RhAl4Ge [I41/amd], (110) surface, 8.4 Å film by r²SCAN => mean nearest-neighbor separation 2.484 Å, slab thickness between the outermost nuclei 6.547 Å, minimum atomic pair distance r_min 2.425 Å
STa2 [P4/nmm] by rev-vdW-DF2 => calculated bandgap 0.00 eV
N12P6SeZn4 [I-43m], N-site As (AsN), 1 in 24 by DD-r2SCANH => calculated maximum gap around the Fermi energy 5.130 eV, calculated gap between the highest occupied and lowest unoccupied levels 5.130 eV
Ag6Ga8In [R-3], neutral Ga-on-Ag antisite defect (GaAg), 30-atom cell, from the pure elements by GGA-PBEsol (remark: doubtful) => defect formation energy 0.22 eV
BaCs2I4 [C2/m], neutral missing Cs atom (VCs), 28-atom cell, from the pure elements by PBEsol+D3(BJ) (remark: doubtful: it includes the strain energy of another functional's geometry) => defect formation energy 4.88 eV
NiPS [P21/c] by GGA-PBEsol => volume 14.0 Å^3/atom; vs experiment: NiPS (P213): volume = 14.16 Å³/atom (diffraction)
PtSc6Se2 [P-62m] by HSEsol => volume 19.6 Å^3/atom
YRhAu2 [I-4m2], neutral Xe interstitial, 32-atom cell by r²SCAN (remark: doubtful: a label or description may not fit the structure that was computed) => maximum host-atom displacement Δr_max 2.686 Å
CdGa2N2O4Zn3 [P1] by GGA-PBEsol => calculated bandgap 0.75 eV
C3HfN2Y4 [Cm] by GGA-PBEsol => calculated bandgap 0.00 eV
GaLaSe2 [Pmn21], neutral H interstitial (H_i), 32-atom cell, from the pure elements by PET-MAD-S 1.6 (machine-learned potential) => defect formation energy 0.22 eV
CaCl2H [P-1], Cl-site Te (TeCl) (site 1 of 2), 1 in 20 by PBEsol+D3(BJ) => cell spin magnetic moment 1 μB, largest atomic spin magnetic moment 0.429 μB
Al5Co3Ru2 [P4/mmm], neutral Al-on-Co antisite defect (AlCo) (8-fold site), 40-atom cell, from the pure elements by r²SCAN (remark: doubtful) => defect formation energy 0.72 eV
Ba4Zn4P2BiSbO2 [P1] by GGA-PBEsol (remark: doubtful: it relaxed to a cell whose proportions differ from the given one's by over 8%) => volume 23.3 Å^3/atom
Cu2MgSc (110) surface [Fm-3m], 4.5 Å film by HSEsol (remark: doubtful: it includes the strain energy of another functional's geometry) => surface energy per unit area 1.33 J m-2
BaLiP (11-20) surface [P63/mmc], 4.5 Å film by r²SCAN => electron affinity (EA) 1.46 eV